Calculated properties

The (212) surface of HfAu (space group P4/mmm, #123) was studied in r²SCAN, where its electron work function equals 3.83 eV.

The (011) surface of Hf$_3$ZnN (space group Cmcm, #63) was studied in r²SCAN, where its electron work function equals 3.72 eV.

Within r²SCAN, the (210) surface of SrOsO3 (space group Pnma) is found to have an electron work function of 4.14 eV.

Within r²SCAN, the (010) surface of beta-ZrSi (space group Cmcm, #63) is found to have an electron work function of 3.14 eV.

The (20$\bar{2}$1) surface of Tb (space group P6$_3$/mmc, #194) was studied in r2SCAN+rVV10, where its electron work function equals 3.33 eV. In the lab, Tb (hcp, P63/mmc) shows a work function of 3.09 eV (photoelectric).

The (100) surface of Pt$_3$Si$_2$ (space group Cmcm, #63) was studied in r²SCAN, where its electron work function equals 5.03 eV.

The (10$\bar{1}$7) surface of Pd$_3$Ge$_4$ (space group R$\bar{3}$m, #166) was studied in r2SCAN+rVV10, where its electron work function equals 4.74 eV.

The (100) surface of YPd$_5$Al$_2$ (space group I4/mmm, #139) was studied in r²SCAN, where its electron work function equals 4.31 eV.

The (01$\bar{1}$2) surface of Hf$_2$Pt$_3$Zn (space group P$\bar{3}$m1, #164) was studied in r²SCAN, where its electron work function equals 4.28 eV.

Within r²SCAN, the (112) surface of Pd5InP (space group P4/mmm) is found to have an electron work function of 4.74 eV.

The (001) surface of Nd$_4$Rh$_2$Hg$_5$ (space group P2/m, #10) was studied in r²SCAN, where its electron work function equals 3.40 eV.

The (310) surface of UMn (space group Fd-3m) was studied in r²SCAN, where its electron work function equals 3.48 eV.

The (110) surface of NdNiSi$_2$ (space group Cmcm, #63) (no spin) was studied in r²SCAN, where its electron work function equals 2.97 eV.

The (21$\bar{3}$0) surface of Hf$_5$BSb$_3$ (space group P6$_3$/mcm, #193) was studied in r²SCAN, where its electron work function equals 4.16 eV.

Within r²SCAN, the (131) surface of SrAg$_4$Cd (space group Cmmm, #65) is found to have an electron work function of 3.55 eV.

The (10$\bar{1}$7) surface of Sn$_4$As$_3$ (space group R$\bar{3}$m, #166) was studied in r2SCAN+rVV10, where its electron work function equals 4.22 eV.

Within r²SCAN, the (01-12) surface of Sc6Mg3O (space group R-3m) is found to have an electron work function of 3.15 eV.

The (112) surface of MnGaSn (space group I4/mmm, #139) was studied in r²SCAN, where its electron work function equals 4.16 eV.

Within r²SCAN, the (0001) surface of hcp Dy (space group P63/mmc) is found to have an electron work function of 3.57 eV. When Dy (P63/mmc) is measured, the work function is 3.25 eV (polycrystal, experimental value quoted from Rare Earth Metals and Alloys).

Within r²SCAN, the (310) surface of antiperovskite Y$_3$SnC is found to have an electron work function of 2.91 eV.

Within r²SCAN, the (110) surface of Cu$_8$Al (space group I4/mmm, #139) is found to have an electron work function of 4.46 eV.

The (110) surface of ordered PdIn$_{0.5}$Al$_{0.5}$ (space group P4/mmm, #123) was studied in GGA-PBEsol, where its electron work function equals 4.67 eV.

The (10$\bar{1}$0) surface of D019 Ti$_3$In (space group P6$_3$/mmc, #194) was studied in r²SCAN, where its electron work function equals 4.22 eV.

The (121) surface of Co$_2$N (space group Pnnm, #58) was studied in r²SCAN, where its electron work function equals 4.52 eV.